First-principles data

Formula  Symmetry  Case  Theory  Remark  Result  lab value
TiCaN₂  Pmmn, orthorhombic  -  r2SCAN  -  average volume per atom 13.4 Å³ per atom  volume 13.41 Å³/atom (293 K, diffraction)
Al₈P₅Sb₃  Pm, monoclinic  -  PET-OMAD-S (machine-learned potential)  -  G_H 32.48 GPa; Young's modulus (Voigt–Reuss–Hill average) 84.10 GPa; ν_H 0.295; hardness (Vickers, empirical estimate) 4.904 GPa; longitudinal wave speed c_L in a polycrystal 5.832 km s⁻¹; transverse wave speed c_T in a polycrystalline solid 3.147 km s⁻¹  -
NbScP₂  R3̄m, rhombohedral  -  r2SCAN  -  lowest zone-centre optic mode frequency (negative when imaginary) 158.5 cm⁻¹  -
Zn₂ScSbS₆  R3, rhombohedral  -  LDA  -  hole eff. mass (directional harmonic avg.) 0.802 m_0  -
Ta₂O₅  Pmmn, orthorhombic  -1% biaxial strain parallel to (001)  HSE06  -  calculated E_g 3.97 eV  unstrained Ta2O5 (Amm2): band gap 4.0 eV (powder, diffuse reflectance)
La₃Cs₃Te₂S₄  P1, triclinic  -  PBEsol  -  average high-frequency dielectric constant 5.383; long-wavelength index of refraction (isotropic average) 2.320  -
CaSn2  P-3m1  +4.5% uniaxial strain along [11-20]  HSE06  -  E_strain 7.508 meV per atom; uniaxial tensile stress (negative in compression) 1.845 GPa  -
PbHfO₄  I4₁/a, tetragonal  -  PBEsol  -  average high-frequency dielectric constant 6.832; long-wavelength index of refraction (isotropic average) 2.614  -
Zn₃Mg₂Se₂Te₃  R3m, rhombohedral  -  PBEsol  doubtful  average high-frequency dielectric constant 7.141; average κ_L at 300 K 5.625 W/mK; basal-plane (⊥ c) lattice thermal conductivity at T = 300 K 6.546 W/mK; κ_ph ∥ c at 300 K 3.783 W/mK; average κ_L at 300 K (isotopically pure) 5.799 W/mK; long-wavelength index of refraction (isotropic average) 2.672  -
SnTaBa₂O₆  P4/mmm, tetragonal  P = 4 GPa  r2SCAN-L  -  average volume per atom 14.2 Å³ per atom  -
Zr2N2O  I4/mmm  -  SCAN+rVV10  -  calculated E_g 2.03 eV  -
BaRhZn2  R3m  -  r2SCAN  -  phonon contribution to the basal-plane electrical resistivity at 300 K 32.64 micro-ohm cm; phonon resistivity ρ_ph parallel to c at T = 300 K 119.8 micro-ohm cm; λ 0.492; conduction-electron mean free path at 300 K 5.857 nm  -